Crystal; Space group; System; Method; Volume per atom [Å3/atom]; measured
Cd2Mg3S5; R3m; -; r2SCAN+rVV10; 20.5; -
V2S5; Pmmn; -; rev-vdW-DF2; 24.5; -
TiHfCa3O7; I4mm; at a pressure of 4 GPa; r2SCAN; 12.7; -
C14H8ClNO2; P212121; -; r2SCAN+D4; 10.5; volume 10.99 Å³/atom (294 K, diffraction)